First-principles data

MACE-MPA-0 (machine-learned potential) gives Ba₂SrAlO (barium strontium aluminum oxide) (P4/mmm, no. 123) a ΔHf of -1.14 eV atom⁻¹.

GGA-PBEsol gives Mn₅Si₃ (manganese silicide) (P6₃/mcm, no. 193) a mean atomic volume of 10.9 Å³/atom. Experiment gives Mn5Si3 (P63/mcm) a volume of 12.38 Å³/atom (diffraction).

GGA-PBEsol gives In4Al3P4As3 (R3m) (at 1.5 GPa) a mean atomic volume of 23.8 Å³/atom.

PET-OMAD-S (machine-learned potential) gives TlPbI₂Br (Pmmm, no. 47) (pressure: 0.5 GPa) a mean atomic volume of 39.3 Å³/atom.